First-principles data

RhIn₂ in P4/mmm, no. 123 | HSE06 (remark: doubtful: it includes the strain energy of another functional's geometry) | formation energy -0.50 eV/atom
La₂CoSn in R3m, no. 160, biaxial ε_∥ = -0.8%, (112̄0) plane | LDA | density of states within about 0.2 eV of the Fermi energy 0.903 states/eV per atom | average Fermi velocity 2.503 10⁵ m/s | ΔE vs. the undeformed cell 0.540 meV per atom | direction-averaged in-plane stress σ_ip (positive for tension) -0.492 GPa
Ag₂CdSnS₄ in I4̄2m, no. 121 | LDA | volume per atom 23.2 Å3/atom
CaZn₃SSe₃ in P3m1, no. 156 | SCAN+rVV10 (remark: doubtful: the cell isn't fully relaxed) | formation energy -1.02 eV/atom
ordered Ba₀.₇₅Sr₀.₂₅O in Pm3̄m, no. 221 | HSE06 | formation energy -2.57 eV/atom
Nb₃Rh in Pm3̄n, no. 223 | r2SCAN | bulk modulus B_0 215 GPa
MgCdHg₂S₄ in Pm, no. 6 | AM05 (remark: doubtful: it includes the strain energy of another functional's geometry) | mixing energy relative to MgHgS₂ and CdHgS₂ in the Pmc21 structure 1.880 meV per atom
lonsdaleite elemental silicon, biaxial ε_∥ = -1.5%, (101̄0) plane | PBEsol | volume per atom 19.6 Å3/atom [lab value: unstrained Si (Fd-3m): volume = 20.02 Å³/atom (298 K, diffraction)]
RaBi₂O₆ in P3̄1m, no. 162 | PET-MAD-S 1.6 (machine-learned potential) | G_Hill 37.72 GPa | isotropic Young's modulus in the Voigt–Reuss–Hill (VRH) scheme 95.66 GPa | second-order elastic constant C11 157.1 GPa | second-order elastic constant C12 74.43 GPa | second-order elastic constant C13 35.65 GPa | second-order elastic constant C33 74.58 GPa
Ga₃AlAs₂Sb₂ in Pmm2, no. 25, biaxial ε_∥ = +1.6%, (100) plane | HSE06 (remark: without LO-TO splitting) | highest-frequency Γ mode without LO–TO splitting 352 1/cm
Al2PSb in P-4m2 | PBEsol on HSE06 bands + spin-orbit coupling | μ_n (directional avg., T = 300 K) 753.0 cm²/(V s) | electron mobility (⊥ c, 300 K) 689.4 cm²/(V s) | c-axis component of the electron mobility tensor at 300 K 880.1 cm²/(V s) | 300 K electron mobility averaged within the strain plane 784.7 cm²/(V s) | electron mobility perpendicular to the strained plane at 300 K 689.4 cm²/(V s) | directionally averaged hole mobility at 300 K 690.4 cm²/(V s)
YRuCu in Imma, no. 74, biaxial ε_∥ = -1%, (001) plane | PBEsol | density of states within about 0.2 eV of the Fermi energy 0.594 states/eV per atom | ΔE vs. the undeformed cell 2.081 meV per atom | direction-averaged in-plane stress σ_ip (positive for tension) -2.109 GPa
cuprite red copper oxide, uniaxial [110] strain of +3% | B3LYP | theoretical electronic band gap 2.47 eV [lab value: unstrained Cu2O (cuprite, Pn-3m): band gap = 2.2 eV]
Ba₂MgCrO₆ in Fm3̄m, no. 225 | r2SCAN | bulk modulus B_0 137 GPa
scheelite-type calcium wolframate, uniaxial [001] strain of +2% | optB88-vdW | ΔE vs. the undeformed cell 1.671 meV per atom | stress along the uniaxial loading direction (positive for tension) 2.001 GPa
B₆AsN₅ in P31m, no. 157 | PBEsol | orientationally averaged electronic relative permittivity ε_r,∞ 5.892 | orientation-averaged phonon thermal conductivity at 300 K 118.4 W/(m K) | lattice contribution to the thermal conductivity normal to the c axis at 300 K 118.2 W/(m K) | lattice thermal conductivity parallel to c (300 K) 118.7 W/(m K) | orientation-averaged phonon thermal conductivity at 300 K for isotopically pure material 132.2 W/(m K) | directionally averaged long-wavelength refractive index 2.427